crystal & symmetry & case & functional & remark & result & measured \\
\hline
GaAgZr$_4$ & I422 & - & r2SCAN+SOC & - & mean atomic volume 20.8 Å3/atom & - \\
Rb$_3$SeO$_4$H & P-43m & on the lattice of Cs3SeO4H & DFT (PBEsol) & - & total (electronic + ionic) dielectric constant 10.9 & - \\
Cu$_2$AuBa$_2$ & R-3m & on the lattice of Ba2RhCu2 & DFT (r2SCAN) & - & ρλ figure of merit for c-axis transport 34.72 10⁻¹⁶ Ω m² & - \\
palmierite-type Nb$_2$Ba$_3$O$_8$ & - & - & DFT (PBEsol) & - & wavenumber of the lowest-lying optical phonon at the Brillouin zone centre (negative if imaginary) -60.20 cm^-1; ε$_∞$ (isotropic average) 3.888; n$_{avg}$ (long-wavelength limit, mean over directions) 1.972; birefringence (n$_e$ − n$_o$) 0.035 & - \\
MnP-type WP & Pnma & +4.5% biaxial strain in the (001) plane & hybrid DFT (HSE06) & - & theoretical bandgap energy 0.00 eV & unstrained WP (B31, Pnma): band gap = 0 eV (a metal, no gap) \\
GaSrN & P4/nmm & -1% uniaxial strain along [100] & rev-vdW-DF2 & - & DOS near E$_F$ (about ±0.2 eV) 0.171 states/eV per atom; strain energy per atom 0.551 meV/atom; axial stress under uniaxial loading (tensile positive) -0.919 GPa & - \\
Zr2NbC2N & I4/mmm & - & DFT (PBEsol) & - & c$_{33}$ 613.0 GPa; c$_{44}$ 163.8 GPa; direction-averaged ω$_p$ 6.214 eV; Drude ħω_p (ab-plane component) 6.077 eV; c-axis unscreened plasma energy 6.480 eV; orientationally averaged ρλ figure of merit 9.613 10⁻¹⁶ Ω m² & - \\
AlAg$_3$ & Cmmm & - & DFT (r2SCAN) & - & DOS near E$_F$ (about ±0.2 eV) 0.250 states/eV per atom; Fermi velocity averaged over the Fermi surface 10.51 10⁵ m/s; direction-averaged ω$_p$ 7.837 eV; orientationally averaged ρλ figure of merit 10.22 10⁻¹⁶ Ω m² & - \\
NiCaBa & P2$_1$/m & - & r2SCAN+rVV10 & - & formation enthalpy 0.00 eV/atom & - \\
Al$_5$CuCo$_2$ & Pm & - & DFT (r2SCAN) & - & formation enthalpy -0.22 eV/atom & - \\
Sr$_6$SSe$_3$Te$_2$ & C2/m & - & DFT (r2SCAN) & - & m$_h$* (harmonic average over directions) 0.469 mₑ & - \\
Hg3Zn2Te5 & I-4m2 & -2.4% uniaxial strain along [001] & hybrid DFT (HSE06) & - & theoretical minimum direct band gap 0.714 eV; strain energy per atom 1.816 meV/atom; axial stress under uniaxial loading (tensile positive) -0.720 GPa & - \\
TaZrSi$_2$ & Pmc2$_1$ & - & r2SCAN+rVV10 & - & theoretical bandgap energy 0.00 eV & - \\
CN$_6$O & Pnma & - & HSE06+D3(BJ) & - & mean atomic volume 14.0 Å3/atom & volume = 13.58 Å³/atom (150 K, diffraction) \\
ScYF$_6$ & Fm-3m & - & hybrid DFT (HSE06) & doubtful & electron effective mass m* 1.80 mₑ & - \\
InAuRa$_2$O$_4$ & P4/mmm & +0.75% biaxial strain in the (110) plane & DFT (r2SCAN) & - & mean atomic volume 19.3 Å3/atom & - \\
SiC & Cm & - & DFT (r2SCAN) & - & DOS near E$_F$ (about ±0.2 eV) 0.142 states/eV per atom & - \\
Zn$_3$AgKS$_4$ & Cm & - & DFT (PBEsol) & doubtful & m$_h$* (harmonic average over directions) 0.728 mₑ & - \\
Y2LuGaO & P4/mmm & at 15 GPa & MACE-MPA-0 (machine-learned potential) & - & wavenumber of the lowest-lying optical phonon at the Brillouin zone centre (negative if imaginary) 91.91 cm^-1 & - \\
AlB$_4$N$_5$ & I-4m2 & -2% uniaxial strain along [110] & DFT (r2SCAN) & - & wavenumber of the lowest-lying optical phonon at the Brillouin zone centre (negative if imaginary) 250.6 cm^-1; isotropic average of the lattice thermal conductivity tensor at 300 K 257.4 W m⁻¹ K⁻¹; κ$_{lat}$ ⊥ c at 300 K 315.3 W m⁻¹ K⁻¹; Tr(κ$_L$)/3 at 300 K with zero isotopic mass variance 301.9 W m⁻¹ K⁻¹ & - \\
Al$_2$PtIr & Cmmm & - & hybrid DFT (HSE06) & - & theoretical bandgap energy 0.00 eV & - \\
Ni$_2$PtCu$_3$ & P3m1 & - & PBEsol+DMFT & - & maximum long-time d-shell magnetic moment in the paramagnetic phase 0.363 μ_B; largest unscreened (instantaneous) d-shell local moment 1.047 μ_B; effective mass enhancement 2.214 & - \\
Mg$_4$Hg$_2$SeTe$_5$ & P3m1 & +1.6% uniaxial strain along [11-20] & evGW@r2SCAN & - & theoretical bandgap energy 0.82 eV & - \\
Al$_3$Ir$_2$Mn & P4/mmm & - & AM05 & - & mean atomic volume 13.0 Å3/atom & - \\
Cu$_3$AuNi$_2$ & P4/mmm & - & optB88-vdW & - & theoretical bandgap energy 0.00 eV & - \\
MgZn5Te6 & P3m1 & - & DFT (LDA) & - & formation enthalpy -0.33 eV/atom & - \\
SnSr$_4$P & P4/mmm & - & DFT (r2SCAN) & - & unit-cell edge length a 5.392 Å; cell parameter along the c axis 7.644 Å; density ρ 3.736 g/cm³; avg. NN distance r$_{NN}$ 3.263 Å & - \\
ThAgLiTl$_2$O$_4$ & Cm & - & hybrid DFT (HSE06) & - & wavenumber of the lowest-lying optical phonon at the Brillouin zone centre (negative if imaginary) 41.52 cm^-1 & - \\
AuPtLa$_2$ & Amm2 & - & DFT (PBEsol) & - & mean atomic volume 25.4 Å3/atom & - \\
2H-Ag & - & +2% biaxial strain in the (11-20) plane & EAM (force field) & - & mean atomic volume 17.5 Å3/atom & unstrained Ag (P63/mmc): volume = 17.81 Å³/atom (diffraction) \\
SrTe$_2$O$_6$ & R3 & - & rVV10 & - & c$_{44}$ 27.80 GPa; ω$_{max}$(Γ) of the simulation cell 648.5 cm^-1; Poisson's ratio from the Hill-averaged bulk and shear moduli 0.314 & - \\
Ga$_2$InBN$_4$ & Pm & - & DFT (r2SCAN) & - & theoretical bandgap energy 1.38 eV & - \\